First-principles data

Au6 Br1 Cl1 Cr2 O8 (No. 99)
functional: PET-OMat-S (machine-learned potential)
remark: doubtful: it relaxed to a cell whose proportions differ from the given one's by over 8%
cell volume per atom: 20 A^3/atom

Hf1 O6 Sn1 Zn2 (No. 146), +1% uniaxial deformation along [112̄0]
functional: SevenNet-l3i5+D3(BJ) (machine-learned potential)
E_strained − E_unstrained: 0.729 meV per atom
uniaxial normal stress (compression negative): 2.027 GPa

rock-salt TiN (Fm-3m), +1.5% shear strain between [001] and [110]
functional: GGA-PBE
mean nearest-neighbour distance: 2.123 Å
shortest center-to-vertex distance in the Ti coordination polyhedron: 2.123 Å
maximum first-shell bond length around titanium: 2.123 Å

Br1 Cr1 S1 (No. 59)
functional: GGA-PBEsol
maximum spin magnetic moment on a single atom: 2.735 μ_B
lab value: ordered moment = 3.09 μB (for Cr, at 1.8 K, by neutron diffraction, on a powder)